Calculated properties

We ran GGA-PBEsol on KAgZn2F6 (P4/mmm) (remark: doubtful) and found that its harmonic average of the effective mass of holes over crystal directions is 1.193 m0. When Ag2Au6InSb (C2) is calculated with HSE06, the cell volume per atom is 18.7 Å3/atom. When MgCrFe2B4 (Pmmm) is calculated with SevenNet-0 (machine-learned potential), the lowest zone-center optical phonon frequency (negative if imaginary) is 109.6 cm⁻¹. When FeNiP (P-62m) is calculated with BEEF-vdW, the formation energy is -0.44 eV/atom. Measurements on CuScO2 (P63/mmc) find a volume of 12.79 Å³/atom (300 K, diffraction). We ran GGA-PBEsol on CuScO2 (Fdd2) and found that its cell volume per atom is 16.3 Å3/atom. When Co2PtMn (Pmmm) is calculated with LDA (remark: not the ground state; doubtful: the cells may be in different spin or electronic states, so their differences needn't come from the stated change), the cell volume per atom is 11.1 Å3/atom. We ran B1WC on ordered Mg0.25Zn0.75Se0.25Te0.75 (R3m) and found that its computed E_gap is 2.31 eV. We ran SCAN on W2IrRh3Al2 (Cmmm) and found that its density of states within about 0.4 eV of the Fermi energy is 0.299 states/eV per atom. When Ca4MgSe5 (R-3m) is calculated with r²SCAN, the a is 4.134 Å, the c-axis lattice parameter is 50.69 Å, the mass per unit volume is 3.847 g/cc and the average nearest-neighbor distance ⟨dNN⟩ is 2.910 Å. When SrMg5P4 (P-3m1) is calculated with HSE06, the computed Eg^dir is 2.652 eV. We ran GGA-PBEsol on Nb2Co3Al3 (P4mm) and found that its density of states within about 0.2 eV of the Fermi energy is 0.709 states/eV per atom. We ran SevenNet-0 (machine-learned potential) on Sc2ZrNiCu2Ga3 (Ima2) and found that its G_VRH is 18.30 GPa, its E_Hill is 51.92 GPa, its frequency of the highest optical mode at Γ in the computed cell is 205.9 cm⁻¹, its relative energy E_rel (reference: Amm2 ordering) is 0.178 meV atom⁻¹, its Voigt-Reuss-Hill Poisson ratio ν_VRH is 0.418 and its longitudinal wave velocity of the polycrystalline aggregate is 4.474 km/s. We ran HSE12 on C20H8N2S4 (P21) (at 3 GPa) and found that its effective mass of electrons is 5.86 m0. When Sr2SnI6 (R-3m) is calculated with r²SCAN+D3(BJ), the harmonic average of the effective mass of holes over crystal directions is 1.919 m0. Experiment gives IrGe (Pnma) a formation enthalpy of -66.21 kJ/mol, or -0.3431 eV/atom (direct synthesis calorimetry). We ran optB88-vdW on IrGe (P21/c) (remark: doubtful: it includes the strain energy of another functional's geometry) and found that its formation energy is -0.03 eV/atom. We ran LDA on Cd3Mg2Te5 (R3m) (+0.8% biaxial strain in the (0001) plane) and found that its harmonic average of the effective mass of holes over crystal directions is 0.219 m0. We ran GGA-PBEsol on ordered In0.6Ga0.4Sb0.4As0.6 (Cm) and found that its cell volume per atom is 28.3 Å3/atom. When Pt4AgZn3 (I4/mmm) is calculated with GGA-PBEsol, the formation energy is -0.41 eV/atom. When HgSnSeTe (Amm2) is calculated with HSE06, the computed E_gap is 0.00 eV. When GeGaPSe (P3m1) is calculated with PET-OMat-S+D3(BJ) (machine-learned potential), the G_VRH is 31.80 GPa, the E_Hill is 75.26 GPa, the elastic constant C11 is 123.6 GPa, the elastic constant C12 is 20.55 GPa, the elastic constant C13 is 14.09 GPa and the elastic constant C33 is 48.30 GPa. When HfGeO4 (I41/amd) is calculated with GGA-PBEsol, the mass per unit volume is 7.520 g/cc, the average nearest-neighbor distance ⟨dNN⟩ is 1.811 Å, the a is 6.672 Å, the c-axis lattice parameter is 6.252 Å and the ⟨d⟩ from the Hf site to its 8 NNs is 2.194 Å. When UHg2 (P6/mmm) is measured, the formation enthalpy is -3.9 kcal/mol, or -0.0564 eV/atom. When UHg2 (P6/mmm) is calculated with GGA-PBEsol, the formation energy is 0.09 eV/atom. When MgIn2S3 (P-3m1) is calculated with LDA, the density of states within about 0.2 eV of the Fermi energy is 0.370 states/eV per atom. When NiAlPb (F-43m) is calculated with mBEEF, the density of states within about 0.2 eV of the Fermi energy is 0.339 states/eV per atom and the mean Fermi speed is 9.664 10⁵ m/s.